DFT results

Compound & Symmetry & System & Functional & Remark & Result & expt. \\
\hline
Ba3O2S & I4/mmm & - & PBEsol & - & lattice constant a 4.196 Å; lattice constant c 17.38 Å; density 5.168 g/cm³; mean distance to the nearest neighbour 2.723 Å & - \\
SiC3 & Pmm2 & at 8 GPa & PBE+D3 & - & computed band gap 0.00 eV & - \\
Ga3Al3P4As2 & Pmm2 & - & PBE & - & longest distance from Ga to its first shell of neighbours 2.462 Å & - \\
w-BN & - & (11-20) biaxial strain, ε = -1% & PBEsol & - & strain normal to the (11-20) plane 0.224 % & - \\
HfPtS2Se2 & Pm & +6.75% [010]/[100] shear strain & PET-OMAD-S+D3(BJ) (machine-learned potential) & without LO-TO splitting & top optical phonon 337 cm-1 & - \\
SnReS4 (tin rhenium sulfide) & P-6m2 & - & PBE+D3(BJ) & - & density 6.104 g/cm³; mean distance to the nearest neighbour 2.494 Å; lattice constant a 3.415 Å; lattice constant c 11.66 Å; mean distance from the Sn site to its 6 nearest neighbours 2.566 Å & - \\
HfSnO4 (hafnium tin oxide) & P2_1/m & - & PBEsol & - & shortest distance from Hf to its first shell of neighbours 2.015 Å; longest distance from Hf to its first shell of neighbours 2.348 Å & - \\
akimotoite (MgSiO3) & R-3 & (0001) biaxial strain, ε = +3% & HSE06@PBE & - & computed smallest direct gap 7.236 eV & unstrained MgSiO3 (enstatite, Pbca): band gap = 8.8 eV (300 K, normal-incidence specular reflectance) \\
ordered Sn0.2Si0.8C & P3m1 & (0001) biaxial strain, ε = -0.8% & GW (G₀W₀@PBE) & - & computed band gap 1.20 eV & - \\
SrC2N2S2 & C2/c & (001) biaxial strain, ε = -1% & optB88-vdW & - & computed band gap 3.83 eV & - \\
ordered In0.75Ga0.25P & R3m & - & PBEsol+D3(BJ) & - & volume 23.8 Å³/atom & - \\
ordered Hf0.5Zr0.25Ti0.25O2 & I-42m & under uniaxial strain of +1% in the [110] direction & r²SCAN & - & volume 10.9 Å³/atom & - \\
ε-InSe & - & (0001) biaxial strain, ε = -2.4% & GW (G₀W₀@PBE) & - & computed smallest direct gap 1.350 eV & unstrained InSe (P-6m2): band gap = 1.31 eV (4 K, near-band-edge photoluminescence peak) \\
Na3Li3P2 & P3m1 & - & r²SCAN & - & hole mass (harmonic mean over directions) 0.618 m_e & - \\
α-quartz SiO2 & - & - & MACE-MPA-0+D3(BJ) (machine-learned potential) & - & energy relative to the Imma structure -42.80 meV/atom & - \\
PdPtSe2 (palladium platinum selenide) & C2/m & at the lattice parameters of PdPtTe2 & PBE+D3(BJ) & - & density of states within about 0.2 eV of the Fermi level 0.609 states/eV per atom & - \\
HfSi (hafnium silicide) & Cmmm & - & RPBE & - & computed band gap 0.00 eV & - \\
ordered Mg0.5Zn0.5O & I4_1/amd & under uniaxial strain of -0.5% in the [100] direction & HSE06@PBE & - & computed smallest direct gap 4.770 eV & Mg0.5Zn0.5O (alloy, P63mc): band gap = 4.5 eV (film) \\
ordered ZnSe0.5Te0.5 & P-6m2 & - & PBE & - & mean distance to the nearest neighbour 2.765 Å; lattice constant a 3.934 Å; lattice constant c 6.529 Å; mean distance from the Zn site to its 8 nearest neighbours 2.915 Å & - \\
Mg5HgSTe2Se3 & Cm & +2.4% biaxial strain in the (100) plane, other dimensions held & PBEsol & - & mean electron mass 0.15 m_e & - \\
GeBiSb3Te7 & P3m1 & - & rev-vdW-DF2 & - & lattice constant a 4.325 Å; lattice constant c 23.76 Å; density 6.645 g/cm³; mean distance to the nearest neighbour 3.043 Å & - \\
ordered Ge0.1Si0.9 & Cm & under uniaxial strain of +1% in the [010] direction & LAK & - & mean electron mass 0.29 m_e & - \\
GeSiO4 & Cmmm & +1.6% biaxial strain in the (001) plane, other dimensions held & HSE06@PBE & - & computed band gap 4.27 eV & - \\
LiAgCl2 (lithium silver chloride) & R-3m & - & PBE & - & energy of formation -1.12 eV/atom & - \\
SiTi & Fm-3m & -0.5% biaxial strain in the (001) plane & LDA & without LO-TO splitting & top optical phonon 428 cm-1 & - \\
MgGeZn2O4 & Cm & - & PBEsol & - & density 4.948 g/cm³; mean distance to the nearest neighbour 1.939 Å; lattice constant a 11.86 Å; lattice constant b 3.269 Å; lattice constant c 5.529 Å; β of the conventional cell 114.0 ° & - \\
MoSnTe4 (molybdenum tin telluride) & P-6m2 & - & TPSS & - & density of states within about 0.2 eV of the Fermi level 0.392 states/eV per atom & - \\
intermetallic WCu & Pm-3m & - & PET-OMat-S (machine-learned potential) & - & volume 13.9 Å³/atom & - \\
Hf2Si2CGe3 & Amm2 & - & PET-OMat-S (machine-learned potential) & - & energy of formation 0.21 eV/atom & - \\
pyrite-type RuS2 & Pa-3 & 3 GPa & PET-OMAD-S+D3(BJ) (machine-learned potential) & - & volume 13.9 Å³/atom & RuS2 (Pa-3) at ambient pressure: volume = 14.72 Å³/atom (diffraction) \\
wurtzite GaP & - & - & PBE & without LO-TO splitting & top optical phonon 354 cm-1 & GaP (zinc blende, F-43m): highest zone-centre phonon = 367.3 cm⁻¹ (300 K, Raman scattering) \\
CGeSi14 & P-42m & - & PET-OMAD-S (machine-learned potential) & - & bulk modulus 96 GPa & - \\